Computed values

r2SCAN+D3(BJ) run on Sn4S3Se4Te (P3m1), in the unit cell of W4S3Se4Te finished: ⟨d_NN⟩ = 2.662 Å, mean distance between the tin site and the 6 closest atoms = 2.697 Å
RPBE run on Ge3Si3N8 (R3), +1.5% uniaxial strain along [0001] (remark: doubtful) finished: harmonic mean of the directional hole effective masses = 1.365 m0
PBE run on ScY2AlN4 (P-42m) finished: average electron effective mass = 0.35 m0
PBEsol run on InGaSe2, ultrathin sheet (remark: doubtful) finished: ionization potential = 6.07 eV
PBE run on Hf3Zr2N5 (C2/m) finished: mean density of states in a window of roughly ±0.2 eV centred on E_F = 0.331 states/eV per atom
PBEsol run on Ge6O (P-31c) finished: mean density of states in a window of roughly ±0.4 eV centred on E_F = 0.418 states/eV per atom
MACE-MPA-0 (machine-learned potential) run on AuAsS (Pnma) (remark: doubtful: it relaxed to a cell whose proportions differ from the given one's by over 8%) finished: lowest optical-branch frequency at the BZ center (negative for an imaginary mode) = 19.59 cm-1
r²SCAN run on NaBa3N (P6_3/mmc) finished: volume per atom = 43.5 Å³ per atom
PBEsol run on Ti4In2CN (P-3m1), uniaxially strained by -1.5% along [11-20] finished: mean density of states in a window of roughly ±0.2 eV centred on E_F = 0.410 states/eV per atom, strain energy E_s = 2.662 meV per atom, uniaxial stress σ (positive in tension) = -3.902 GPa
PBE0 run on In4AsP3 (Cc) finished: theoretical bandgap = 1.68 eV
LDA run on Ce2GaSb4As (I4mm), (001) biaxial strain, ε = -1.2% finished: theoretical bandgap = 0.00 eV
r²SCAN run on calcium difluoride (Pnma), uniaxially strained by -2% along [010] finished: strain energy E_s = 1.978 meV per atom, uniaxial stress σ (positive in tension) = -2.181 GPa
PBE0@PBE run on BaCaYNbO6 (F-43m) finished: theoretical bandgap = 5.55 eV
PET-OMat-S+D3(BJ) (machine-learned potential) run on Y4CdAs4S (R3m) finished: volume per atom = 31.5 Å³ per atom
MS2 run on SrBeTiPb2 (P4/nmm), (001) biaxial strain, ε = -0.75% finished: electron spin polarization in an energy window around E_F = 1.40 %
AM05 run on AsSbSTe2, ultrathin sheet, ε_biax = +1.5% in plane (remark: doubtful) finished: ionization potential = 5.79 eV
r²SCAN run on fcc palladium finished: mean density of states in a window of roughly ±0.2 eV centred on E_F = 2.059 states/eV per atom, mean carrier speed at the Fermi energy = 2.914 10⁵ m/s, G_Hill = 39.66 GPa, modulus of elasticity (Hill average) = 111.1 GPa, c11 = 214.2 GPa, c12 = 171.3 GPa; vs experimental value: shear modulus 48.3 GPa, Young's modulus 117 GPa (99.5% purity), C11 221 GPa (fcc, single crystal), C12 176 GPa (single crystal, 300 K)
GW (G₀W₀@PBE) run on Sn4S3Se5 (Cm) finished: theoretical smallest direct gap = 1.229 eV
MACE-MPA-0 (machine-learned potential) run on Pd2TeSe3 (P2_1), (010) biaxial strain, ε = -1.5% finished: volume per atom = 21.4 Å³ per atom
revPBE run on K2AgSbS4 (Fddd) (remark: without LO-TO splitting) finished: maximum zone-center phonon frequency (no LO-TO splitting) = 363 cm-1
PBE run on yttrium orthotantalate (P-4m2) finished: theoretical smallest direct gap = 2.799 eV; vs experimental value: YTaO4 (C2/c): band gap 5.0 eV (transmittance)
PBE run on K2PdCl6 (Fm-3m) (remark: without LO-TO splitting) finished: maximum zone-center phonon frequency (no LO-TO splitting) = 328 cm-1
PBEsol run on Y2O3 (R-3c), +0.75% biaxial strain in the (0001) plane finished: volume per atom = 14.4 Å³ per atom; vs experimental value: unstrained Y2O3 (Ia-3): volume 15.07 Å³/atom (298 K, diffraction)
PBEsol run on HfSi4Ge5 (Cm) finished: mean distance between the hafnium site and the 4 closest atoms = 2.606 Å
Stillinger-Weber (force field) run on Cd6S5Se (P3m1), (10-10) biaxial strain, ε = -0.8% finished: volume per atom = 25.0 Å³ per atom
HSE03 run on MgZnBi4O12 (Pm), (001) biaxial strain, ε = +0.8% finished: theoretical smallest direct gap = 0.803 eV
vdW-DF-cx run on In2AsSb (P-4m2) finished: formation energy per atom = -0.10 eV atom⁻¹
GLLB-SC run on palladium thiophosphate (P-3m1), uniaxially strained by +3% along [1-100], zero transverse strain finished: harmonic mean of the directional hole effective masses = 1.634 m0
HSE06@PBE run on AsSbSe2Te (R3m) (remark: doubtful: the k-points may have missed a band edge, or a crossing of bands) finished: theoretical bandgap = 0.54 eV
PBE run on TiTa (P3m1) finished: mean density of states in a window of roughly ±0.2 eV centred on E_F = 1.435 states/eV per atom
revPBE run on V2S5 (Cmmm), at 1.5 GPa finished: magnetization M = 0.12 μB/atom
LAK run on Sr2TiPbO6 (I4/m) (remark: doubtful: it includes the strain energy of another functional's geometry) finished: formation energy per atom = -2.70 eV atom⁻¹